[PET-OMAD-S (machine-learned potential)] ZrSnSi₆C₄Ge₄ (space group No. 38): volume = 16.1 Å³ per atom
[HSE06] ZrGeO₄ (space group No. 125), +2% biaxial strain in the (001) plane: lattice constant a = 5.221 Å, lattice constant c = 4.635 Å, density = 5.989 g/cm³, mean distance to the nearest neighbour = 1.857 Å, shortest distance from Zr to its first shell of neighbours = 2.228 Å, longest distance from Zr to its first shell of neighbours = 2.228 Å
[r2SCAN] CsHI₂ (space group No. 140), -1.5% uniaxial strain along [100]: mean electron mass = 0.68 electron masses
[TM] PtAuO₂ (space group No. 10), -3% uniaxial strain along [001], other dimensions held: calculated band gap = 0.00 eV
[r2SCAN] TaNbN2 (space group P-3m1), +0.75% biaxial strain in the (11-20) plane (remark: doubtful): mean Fermi velocity = 4.478 10⁵ m/s
[LDA] AlB2-type HfB₂: energy of formation = -1.18 eV per atom [measured: formation enthalpy -328.5 kJ/mol (298 K, fluorine bomb calorimetry)]
[PBEsol] VCo₅Ga₆ (space group No. 71): lattice constant a = 4.034 Å, lattice constant b = 5.850 Å, lattice constant c = 12.11 Å, density = 8.879 g/cm³, mean distance to the nearest neighbour = 2.460 Å, shortest distance from V to its first shell of neighbours = 2.544 Å
[HSE06+D3(BJ)] C4H16Cl4FeN2 (space group P21/c), at 1 GPa: calculated band gap = 3.65 eV
[PBEsol] Ti4Cu3 (space group I4/mmm): energy of formation = -0.12 eV per atom
[LDA] Li2MoF6 (space group P312): density of states within about 0.2 eV of the Fermi level = 0.857 states/eV per atom, spin polarisation near the Fermi level = 100 %, largest spin moment on one atom = 1.613 μB
[r2SCAN] B4P3Bi (space group Amm2): bulk modulus = 139 GPa
[AM05] LaRuVSi2 (space group I-4m2): density of states within about 0.2 eV of the Fermi level = 0.831 states/eV per atom, spin polarisation near the Fermi level = 64.56 %, largest spin moment on one atom = 0.601 μB